Computed values

BaSrLuBiO6 (Pc) was studied in r2SCAN, where its calculated band gap equals 2.34 eV.

Within r2SCAN, Al16Sn7VO32 (Cm) is found to have a shear modulus of elasticity of 39 GPa and an elastic modulus of 99 GPa.

Ca3Al2O6 (I4/mmm) was studied in HSE06, where its formation enthalpy equals -3.06 eV per atom. When Ca3Al2O6 (Pa-3) is measured, the formation enthalpy is -3587.8 kJ/mol (298.15 K).

Within r²SCAN+U, the spinel ZnCr2O4 (310) surface (remark: may be polar) is found to have an E_surf of 2.02 J/m^2.

Within r²SCAN+U, double perovskite Sr2NiMoO6 (I4/m) is found to have a shear modulus of elasticity of 61 GPa and an elastic modulus of 160 GPa.

the ZrPd5Si (101) surface (P4/mmm) was studied in r2SCAN, where its E_surf equals 1.75 J/m^2.

Within r2SCAN, V4Ge2C (Pbam) is found to have a formation enthalpy of -0.47 eV per atom.

Within r²SCAN+U (on a learned potential's structures, which DFT didn't relax again where its forces were small, with any size correction from that potential's own relaxations), triclinic NiV2O6 (remark: here with no correction for the supercell's size) is found to have a copper interstitial migration energy along the most favorable pathway of 1.408 eV.

Hf2Zr2N3 (C2/m) was studied in r2SCAN, where its shear modulus of elasticity equals 118 GPa and its elastic modulus equals 300 GPa.

Within r2SCAN, the PtTe5 (100) surface (P2/m) is found to have a work function φ of 4.96 eV.

Within r2SCAN, LaNi2Rh3 (P6/mmm) is found to have a formation enthalpy of -0.36 eV per atom.

Within r2SCAN, Ti3Ge (I-4) is found to have a shear modulus of elasticity of 64 GPa and an elastic modulus of 165 GPa.

AgAu3In4Te8 (P1) was studied in r²SCAN+rVV10, with faces that a learned potential relaxed and DFT didn't, where its energy of formation of a 5 nm nanocrystal based on surface slabs optimised with an ML potential instead of DFT equals -0.164 eV per atom.

K2MgHfO4 (P2/m) was studied in r2SCAN, where its formation enthalpy equals -2.75 eV per atom.

Within the study of doping limits (r²SCAN, against HSE06's band edges), Tl2Te3O7 (P-1) is found to have an E_C − E_F at the n-type doping limit of 1.12 eV.

Within HSE06, Ag2GeS3 (Cmc21) is found to have a net magnetization of 0.00 Bohr magnetons per atom.

rutile SnO2 (P42/mnm) was studied in rev-vdW-DF2, where its net magnetization equals 0.00 Bohr magnetons per atom.

the ordered Tl3Te1.5S0.5 (010) surface (P21/c) was studied in r2SCAN, where its E_surf equals 0.04 J/m^2.

A boron interstitial defect in SrMg8Ga4 (I4/mmm) was studied in r2SCAN, where its binding energy E_b of one inserted B atom equals -1.33 eV, its relaxation volume of one B interstitial equals 8.9 Å3 and its change in total magnetization of the cell upon insertion of one B atom equals 0.00 Bohr magnetons.

MgFe2O6 (P-31m) was studied in r2SCAN, where its volume per atom equals 9.7 Å³ per atom.

TaNiAs (Pnma) was studied in r2SCAN, where its K_0 equals 208 GPa.

Cd4ZnTe5 (I-4) was studied in HSE06, where its calculated minimum vertical gap between the valence and conduction bands equals 1.69 eV and its calculated band gap in the presence of spin-orbit coupling equals 1.39 eV. As measured, Cd4ZnTe5 (alloy, F-43m) has a band gap of 1.57 eV (300 K, optical transmission cut-on).

δ-SrSiO3 was studied in r2SCAN, where its ρ equals 3.84 g/cc, its energy above the convex hull of competing phases equals 16 meV atom⁻¹ and its cohesive energy (E_coh) equals 6.25 eV per atom. Experimentally, SrSiO3 (hexagonal SrSiO3) has a density of 3.65 g/cm³ (single crystal).

Within r2SCAN, Fe6Ga (C2/m) is found to have a ρ of 8.04 g/cc, an energy above the convex hull of competing phases of 3 meV atom⁻¹, a cohesive energy (E_coh) of 4.48 eV per atom and a density of states at the Fermi energy of 0.51 per eV per atom.

the SmCuW2O8 (01-1) surface (P-1) was studied in r2SCAN, where its E_surf equals 0.57 J/m^2.

Within r2SCAN, thiospinel NiCo2S4 is found to have a ΔE for the lowest-energy site swap of two unlike atoms of 0.26 eV.

Pr3SbO7 (Cmcm) was studied in HSE06 (remark: 4f levels left out), where its calculated minimum vertical gap between the valence and conduction bands equals 4.82 eV and its calculated band gap in the presence of spin-orbit coupling equals 4.54 eV.

BaCa2In6O12 (P-6) was studied in HSE06, where its formation enthalpy equals -2.01 eV per atom.

Within r²SCAN+rVV10, Zr3O (R32) is found to have a formation enthalpy of -1.55 eV per atom.

the PbAs2O6 (0001) surface (P-31m) was studied in band alignment in G0W0 (on r²SCAN's bands), where its IP (G0W0) equals 6.48 eV and its EA (G0W0, most stable surface) equals 1.81 eV.

the L11 PtCu (01-12) surface was studied in RPBE (remark: on (01−12), next to Pt), where its RPBE energy of H2 fragments coadsorbed on neighboring sites equals -0.94 eV.

Within PBEsol, HfNb5C4 (C2/m) (compare: mixture) is found to have a PBEsol equilibrium volume of 13.08 Å³ per atom and an energy of formation ΔE_f (GGA-PBEsol) of -0.620 eV per atom.